First-principles data

We ran PBEsol on a (010)-oriented film of SiTi (t ≈ 12 Å, outermost Ti atoms replaced with V) and found that its mean distance to the closest neighbouring atom is 2.622 Å, its distance between the outermost atomic planes is 10.06 Å and its nearest-neighbour distance from a substitution site to the rest of the slab is 2.623 Å.
We ran r2SCAN on NaLiNb2O6 in R3 and found that its theoretical band gap is 3.55 eV.
We ran PBE on the As<sub>2</sub>Co(010) surface in P2<sub>1</sub>/c (11.6 Å thick film) (remark: doubtful: the gap is so narrow that the bands may be crossed or inverted) and found that its theoretical band gap is 0.12 eV. When bulk As2Co (P21/c) is measured, the band gap is 0.35 eV (thermal gap, approximate).
When O<sub>i</sub><sup>0</sup> in cubic CTa (Ta-rich environment, 32 atoms per supercell) is calculated with PBE (remark: doubtful: it includes the strain energy of another functional's geometry), the formation energy E<sub>f</sub> is 2.92 eV.
When AgP2VSe6 in C2 is calculated with LDA (remark: doubtful: the cell's symmetry or starting geometry may have kept it from a lower structure), the electronic density of states near the Fermi level (within about 0.2 eV) is 0.526 states/eV per atom and the DOS spin polarization near E<sub>F</sub> is 99.82 %.
When CdCl<sub>2</sub> in R-3m is calculated with MACE-MPA-0+D3(BJ) (machine-learned potential), the mean atomic volume is 24.8 A^3/atom. As measured, CdCl2 (R-3m) has a volume of 24.94 Å³/atom (diffraction).
We ran HSE06@PBE on HfSSe in C2/m and found that its theoretical band gap is 1.56 eV.
We ran PBE on the (10-10) surface of MoN in P63/mmc (9.9 Å film) and found that its E<sub>surf</sub> is 1.89 J m-2.
We ran r2SCAN on Ba<sub>2</sub>CaReS<sub>6</sub> in I4/m (remark: doubtful: the average over energy may be far from the value at the Fermi level itself, and can even change the other way) and found that its electronic density of states near the Fermi level (within about 0.4 eV) is 0.445 states/eV per atom.
When Ga<sub>3</sub>Ir in P4<sub>2</sub>/mnm is calculated with MACE-MPA-0 (machine-learned potential), the ΔE<sub>f</sub> is -0.37 eV atom⁻¹. Experiment gives it a formation enthalpy of -0.427 eV/atom (298 K, direct synthesis calorimetry).
We ran HSE06 on a sheet of Hf3Se5S and found that its ionization energy is 6.21 eV.
We ran PET-OMat-S (machine-learned potential) on NiPd3 in Pm-3m and found that its aggregate shear-wave velocity V<sub>S</sub> is 2.220 km s⁻¹ and its Debye temperature Θ<sub>D</sub> from the average sound velocity is 306.1 K.
When Cl<sub>Br</sub> in BrHSr in P4/nmm (1 out of 16) is calculated with r2SCAN, the unit cell dimension a is 4.217 Å, the lattice parameter c is 7.310 Å, the doped-site bond distance d<sub>avg</sub>, averaged over the 9 nearest neighbours is 3.212 Å and the relative change in mean atomic volume is -0.607 %.
We ran PBE on the (010) surface of VW2Ge2Si4 in Fmmm (8.0 Å film) and found that its E<sub>surf</sub> is 1.89 J m-2.
We ran PBE on the Al<sub>6</sub>CuIrMo(100) surface in I4mm (4.0 Å thick film) (remark: doubtful: it includes the strain energy of another functional's geometry) and found that its E<sub>surf</sub> is 1.35 J m-2.
When the (110) surface of TiVC2 in P4/mmm (12.6 Å film) is calculated with PET-OMAD-S (machine-learned potential), the E<sub>surf</sub> is 1.60 J m-2.
When Sr<sub>Y</sub> in CoGa<sub>5</sub>Y in P4/mmm (1 out of 4) is calculated with PBE, the substitutional energy is 1.51 eV.
When V<sub>In</sub><sup>0</sup> in GaInN<sub>2</sub> in R3m (28-site supercell) is calculated with PBE0@PBE, the theoretical largest spacing between adjacent energy levels near the Fermi level is 1.403 eV, the theoretical ε(lowest unoccupied) − ε(highest occupied) is 1.403 eV, the net spin magnetisation per cell is 3 μ_B and the largest local spin magnetic moment μ<sub>spin</sub> is 0.263 μ_B. In the lab, In0.5Ga0.5N (alloy, wurtzite, P63mc) shows a band gap of 1.75 eV (film, 295 K, optical absorption).
When GeSn in P6<sub>3</sub>/mmc is calculated with LDA, the ΔE<sub>f</sub> is 0.15 eV atom⁻¹.
We ran GFN1-xTB (tight binding) on Ge3Sn3Si2 in Cm and found that its alloy formation enthalpy from the Cm parent compounds Ge<sub>3</sub>Si<sub>5</sub> and Ge<sub>3</sub>Sn<sub>5</sub> is 16.57 meV atom⁻¹.
We ran r2SCAN on the (001) surface of RbBSe3 in P21/c (5.9 Å film) and found that its mean distance to the closest neighbouring atom is 2.282 Å, its z<sub>max</sub> − z<sub>min</sub> of the slab's atomic positions is 7.242 Å and its shortest interatomic distance d<sub>min</sub> is 1.888 Å.
When a (100)-oriented film of Al<sub>2</sub>O<sub>3</sub> (t ≈ 12 Å, outermost Al atoms replaced with In) is calculated with LAK, the E<sub>vac</sub> − E<sub>CBM</sub> is 2.92 eV.
When Cd<sub>2</sub>Mg<sub>2</sub>SeTe<sub>3</sub> in C2 is calculated with PBEsol, the theoretical band gap is 1.37 eV.
We ran PBEsol on a neutral Al vacancy (site 2 of 6) in InAl6P5As2 in Imm2 (28-atom cell) and found that its mean radial shift ⟨Δr⟩ of the defect's first neighbours (negative if inward) is -0.122 Å and its largest atomic shift in the host crystal is 0.186 Å.
We ran rev-vdW-DF2 on Cl substituting for Te in PdTe2 in Pa-3 (1 in 16) and found that its unit cell dimension a is 6.626 Å, its doped-site bond distance d<sub>avg</sub>, averaged over the 4 nearest neighbours is 2.855 Å and its relative change in mean atomic volume is -0.629 %.
We ran PBEsol on Pd<sub>4</sub>S<sub>4</sub>Se<sub>3</sub>Te in P1 and found that its alloy formation enthalpy from the Pca21 parent compounds PdSeS and PdTeS is 6.126 meV atom⁻¹.
When the (110) surface of TiS2 in I-42d (9.6 Å film) is calculated with HSE06 (remark: doubtful: the cells may differ in a second way, such as a distortion that only some of them made, so their differences needn't come from the stated change), the ionization energy is 7.03 eV.
When AlAsBiFeO<sub>6</sub> in R3 is calculated with PBE, the largest local spin magnetic moment μ<sub>spin</sub> is 3.986 μ_B.
When the (010) surface of RbTlTe in Pnma (7.7 Å film) is calculated with PBEsol, the E<sub>vac</sub> − E<sub>CBM</sub> is 2.79 eV.
We ran MACE-MPA-0 (machine-learned potential) on O<sub>i</sub><sup>0</sup> in rock-salt InN in Fm-3m (N-rich environment, 32 atoms per supercell) and found that its formation energy E<sub>f</sub> is 0.40 eV.
We ran PBEsol on Al<sub>3</sub>O<sub>6</sub>Sc in R3 and found that its unit cell dimension a is 4.921 Å and its lattice parameter c is 13.22 Å.
When the Heusler AlNbRu<sub>2</sub>(110) surface (4.3 Å thick film) is calculated with LDA, the E<sub>surf</sub> is 2.77 J m-2.